Computed values

When Ba4Bi3SnO12 (R-3) is calculated with r2SCAN+rVV10, the E_form is -2.2 eV per atom.
In the lab, FeCo (Pm-3m) shows a volume of 11.66 Å³/atom (diffraction). When B2 FeCo (Pm-3m) is calculated with r2SCAN, the average volume per atom is 11 A^3/atom.
We ran optB86b-vdW on Bi4Po3 (R-3m) and found that its calculated electronic band gap is 0.0 eV.
When vasilite (Pd16S7) is calculated with r2SCAN, the energy width of the hyperbolic regime is 0.00 eV, the chroma C* is 8, the CIE L* is 73, the colour coordinate a* is -2, the b* value is 7 and the minimum plasma frequency over polarization directions is 1.89 eV.